DFT results

* Pd₂Ni₅ (space group R-3m), ferromagnetic (11-20) sheets with alternating magnetization: DFT-PBEsol magnetization M 0.00 μ_B/atom
* Eu₂RuRhGe₂ (space group Pmc2₁): PBE+U magnetization M 2.38 μ_B/atom
* Sr₂TiRuO₆ (space group I4/m): DFT-PBEsol magnetization M 0.00 μ_B/atom
* Pd₄Ni₃ (space group R-3m), magnetic ordering: ferromagnetic: DFT-PBEsol magnetization M 0.50 μ_B/atom
* Sr3Ni2O5 (space group Immm), -1.2% biaxial strain in the (100) plane: PBE+U magnetization M 0.21 μ_B/atom
* KTiSe₂ (space group R3m): DFT (LDA) magnetization M 0.19 μ_B/atom
* MnFe₂Pd₄Ni₅ (space group Pmm2): DFT (LDA) magnetization M 0.41 μ_B/atom
* RbFeMo₂O₈ (space group P-3m1), +3% [1-100] uniaxial strain, lateral dimensions fixed: DFT (LDA) magnetization M 0.08 μ_B/atom
* NbTi₃O₈ (space group C2/m), (001)-plane biaxial strain: -1.2%: DFT-PBE magnetization M 0.00 μ_B/atom
* NaTmO2 (space group I41/amd): DFT-PBE magnetization M 0.50 μ_B/atom
* Fe6ZnGe (space group P2/m): WC magnetization M 1.71 μ_B/atom
* CoNiAl₂ (space group P4/mmm): DFT-PBE magnetization M 0.13 μ_B/atom
* MnFePtNi (space group Pmmm), (100)-plane biaxial strain: -1%: DFT-PBEsol (remark: not the ground state) magnetization M 1.38 μ_B/atom
* Pd₂Co₃ (space group R-3m), (001)-plane biaxial strain: +1.6%: DFT (LDA) magnetization M 1.17 μ_B/atom
* CsCo₂F₇ (space group Cmmm): PBE+U magnetization M 0.00 μ_B/atom
* CdMnSSe (space group Cm): optB88-vdW magnetization M 1.25 μ_B/atom
* PrMnCo (space group Ima2), (001)-plane biaxial strain: -1.2%: DFT-PBE (remark: doubtful) magnetization M 0.00 μ_B/atom
* CdMnTi₂O₆ (space group R3), +1.2% [11-20]/[0001] shear strain: DFT-PBE magnetization M 0.50 μ_B/atom
* AuCo9In2 (space group Cmmm), at 6 GPa: DFT-PBE magnetization M 1.10 μ_B/atom
* Sc₃Co₉Sn₃Si₂ (space group P-62m): DFT-PBE magnetization M 0.00 μ_B/atom
* CoGaO₃ (space group Cmcm): DFT-r2SCAN magnetization M 0.00 μ_B/atom
* Eu₂AgCuAs₂ (space group P-6m2): SCAN magnetization M 2.33 μ_B/atom
* Mn₂PCl (space group Cm): DFT-PBEsol magnetization M 0.00 μ_B/atom
* Cr₅Te₈ (space group P-3m1), (0001)-plane biaxial strain: +2%: DFT-PBE magnetization M 1.10 μ_B/atom [measured: unstrained CrTe1.6 (alloy, C2/m): saturation moment per atom 0.9231 μB (saturation magnetization)]
* β-FeB (space group Pnma), spins alternating (010) planes: AM05 magnetization M 0.00 μ_B/atom [measured: FeB (beta-FeB type, Pnma): saturation moment per atom 0.55 μB (4 K, magnetometry)]
* FeCo₂S₄ (space group C2/m), using the FeCo₂Se₄ cell parameters: DFT-PBE magnetization M 0.47 μ_B/atom
* Cs₂VOF₅ (space group Cmcm): PBE+U magnetization M 0.00 μ_B/atom
* Co2AgCu (space group P2/m), +2.25% biaxial strain in the (001) plane, other dimensions held: DFT-PBEsol magnetization M 0.84 μ_B/atom
* FeCl₂ (space group C2/m), using the MnCl₂ cell parameters: rev-vdW-DF2 magnetization M 0.00 μ_B/atom [measured: unstrained FeCl2 (R-3m): saturation moment per atom 1.467 μB (single crystal, in a saturating field, 4.2 K, saturation magnetisation above the metamagnetic transition)]
* CuCoNiAl (space group F-43m): DFT-PBE (remark: not the ground state) magnetization M 0.26 μ_B/atom
* La₂RuAlO₆ (space group P4/mmm), at 4 GPa: DFT-PBEsol (remark: doubtful) magnetization M 0.05 μ_B/atom
* MnGa₂Se₄ (space group I-42m), -2.4% biaxial (001) strain at constant perpendicular cell length: DFT-PBE magnetization M 0.00 μ_B/atom